| crystal | space group | theory | remark | bulk modulus [GPa] | experiment |
|---|---|---|---|---|---|
| orthorhombic Ba₆Hg₂In₃Zn | Immm | DFT (PBEsol) | - | 27 | - |
| IrCoRhAl4 | Amm2 | hybrid DFT (HSE06) | - | 181 | - |
| rhombohedral BaCoF₆ | R-3m | DFT (PBEsol) | doubtful | 57 | - |
| tetragonal GeMg₄Rh₅ | P4/mmm | DFT (PBEsol) | - | 141 | - |
| orthorhombic CaPbS₄Sn₂ | Imma | MACE-MPA-0 (machine-learned potential) | - | 56 | - |
| orthorhombic S₂SeY₂ | Immm | DFT-LDA | - | 58 | - |
| orthorhombic AgIn₂Yb | Cmcm | PET-OMat-S (machine-learned potential) | - | 65 | - |
| orthorhombic OPdSc₃ | Cmcm | SevenNet-l3i5 (machine-learned potential) | - | 119 | - |
| monoclinic Fe₁₀Si | C2/m | DFT (PBEsol) | - | 220 | - |
| triclinic Co₄Cu₃Ni₆Pt | P1 | EAM (force field) | - | 177 | - |
| tetragonal Au₄Cu₅Pt | P4/mmm | DFT (PBEsol) | - | 182 | - |
| gamma′-gallium monoselenide | - | PET-OMat-S+D3(BJ) (machine-learned potential) | - | 31 | GaSe (P-6m2): bulk modulus 34 GPa (give or take 2, by compression) |